Computed values

GGA-PBEsol run on CdPbS2 in R3m finished: volume = 28.9 Å³/atom
DFT-LDA run on SrCd2Ge2 in I4/mmm finished: volume = 22.6 Å³/atom; vs measured: volume = 24.18 Å³/atom (diffraction)
r2SCAN meta-GGA run on Ru6Zn2Si3Ge in I4mm finished: volume = 12.9 Å³/atom
WC run on CaRhCu4 in F-43m finished: volume = 14.0 Å³/atom
MACE-MPA-0 (machine-learned potential) run on CdTa2O6 (cadmium metatantalate) in Imm2 finished: volume = 13.3 Å³/atom
AM05 run on Ti2PdCu in P4/mmm finished: volume = 14.6 Å³/atom
DFT-LDA run on Ta2CrCo in Fm-3m finished: volume = 13.8 Å³/atom
PET-OMat-S+D3(BJ) (machine-learned potential) run on Cs2LiInCl6 in Fm-3m finished: volume = 27.4 Å³/atom; vs measured: Cs2LiInCl6 (R-3m): volume = 28.02 Å³/atom (diffraction)
r2SCAN meta-GGA run on Sn5Pb3O12 in P1 finished: volume = 14.8 Å³/atom
MACE-MPA-0 (machine-learned potential) run on Zr4PtCu in P4/mmm finished: volume = 19.8 Å³/atom
mBEEF run on Ca4SbTe2Cl in I4/mmm finished: volume = 32.2 Å³/atom
rev-vdW-DF2 run on cubic diamond (carbon) finished: volume = 5.7 Å³/atom; vs measured: volume = 5.67 Å³/atom (303 K, diffraction)
WC run on ZrIrSb in F-43m finished: volume = 20.9 Å³/atom
HISS+SOC run on AgHg2GaS4 in I-42m, -1% biaxial strain in the (001) plane finished: volume = 23.1 Å³/atom
WC run on CuInTe2 in I-42d, -3% uniaxial strain along [100] finished: volume = 30.1 Å³/atom; vs measured: unstrained CuInTe2 (I-42d): volume = 29.33 Å³/atom (diffraction)
GGA-PBEsol run on LuGa2AlO6 in R-3 finished: volume = 10.8 Å³/atom
r2SCAN+rVV10 run on ZnNiH3 in Pm-3m finished: volume = 7.0 Å³/atom
HSEsol run on TiRh7 in Fm-3m, +2% biaxial strain in the (001) plane finished: volume = 13.6 Å³/atom
r2SCAN meta-GGA run on half-Heusler HfPdSn in F-43m, +1.2% biaxial strain in the (111) plane finished: volume = 21.3 Å³/atom; vs measured: unstrained HfPdSn (F-43m): volume = 20.83 Å³/atom (diffraction)
GGA-PBEsol run on AsRhF6 in R-3 finished: volume = 13.2 Å³/atom
SCAN+rVV10 run on AsNO in Cc finished: volume = 14.7 Å³/atom
MACE-MPA-0+D3(BJ) (machine-learned potential) run on Sn3SSe5 in R3 finished: volume = 25.1 Å³/atom
r2SCAN+D3(BJ) run on V4I5Br3 in Cm (remark: not the ground state) finished: volume = 30.1 Å³/atom
r2SCAN meta-GGA run on MnRuPtAl in F-43m finished: volume = 13.8 Å³/atom